Calculated properties

GaAlO3 (R3c) by r²SCAN (remark: without LO-TO splitting) => highest zone-center phonon frequency 731 cm-1
CaGaSiN (P4/nmm) by HISS+SOC => volume 16.8 Å³/atom
Ba2AlNbO6 (Fm-3m), +3% uniaxial strain along [111], other dimensions held by r²SCAN => lowest optical phonon at the zone centre (negative if imaginary) 124.7 cm⁻¹, mean electronic relative permittivity 4.525, long-wavelength refractive index (mean over directions) 2.127, birefringence (extraordinary less ordinary index) 0.012
Ta4SnC2P (P-6m2) by GGA-PBEsol (remark: without LO-TO splitting) => highest zone-center phonon frequency 663 cm-1
HP1-SiS2, at 2 GPa by rVV10 (remark: without LO-TO splitting) => highest zone-center phonon frequency 575 cm-1; vs experiment: SiS2 (bulk chain structure of edge-sharing tetrahedra, Ibam) at ambient pressure: highest zone-centre phonon 630 cm⁻¹ (Raman)
WIr (P4/nmm) by r²SCAN => formation energy -0.11 eV/atom
Mn2CoIn (F-43m), -1.5% biaxial strain in the (111) plane by GGA-PBEsol (remark: not the ground state) => lowest optical phonon at the zone centre (negative if imaginary) 153.4 cm⁻¹
Cs2Rb2AuI2Br (Cmmm) by r²SCAN => mean distance from I to its 6 nearest neighbours 3.697 Å
MgSe2 (R-3m), +2.4% biaxial strain in the (0001) plane by r²SCAN => theoretical band gap 0.41 eV
Hf2TiV6Mn3 (Immm) by PET-OMat-S (machine-learned potential) => volume 14.3 Å³/atom
MgCd3S2Se2 (R3m), at 1.5 GPa by r²SCAN => lowest optical phonon at the zone centre (negative if imaginary) 26.81 cm⁻¹, mean electronic relative permittivity 5.435, long-wavelength refractive index (mean over directions) 2.331
CsKCd2P2 (P-3m1) by TM => hole mass (harmonic mean over directions) 0.119 m_e